## TiTe2 in P63/mmc
rVV10 results
formation energy: -0.55 eV/atom
experiment: TiTe2 (P-3m1): formation enthalpy = -0.736 eV/atom

## TiNi2Al in P63/mmc
DFT (PBEsol) results
formation energy: -0.57 eV/atom

## RhAl in P4/mmm
MACE-MPA-0 (machine-learned potential) results
formation energy: -1.11 eV/atom
experiment: RhAl (Pm-3m): formation enthalpy = -212.7 kJ/mol, or -1.102 eV/atom (powder, direct synthesis calorimetry)

## Mg4LiAg2 in R-3m
SevenNet-0 (machine-learned potential) results
formation energy: -0.15 eV/atom

## ScPtGa in P-62m
BEEF-vdW results
formation energy: -1.02 eV/atom

## ordered PbGe0.6Si0.4 in R3m
DFT (r2SCAN) results
formation energy: 0.26 eV/atom

## La2TiO5 in Cmcm
DFT (PBEsol) results
formation energy: -3.28 eV/atom

## MgCd2SSe2 in P3m1
hybrid DFT (HSE06) results
remark: doubtful: it includes the strain energy of another functional's geometry
formation energy: -0.87 eV/atom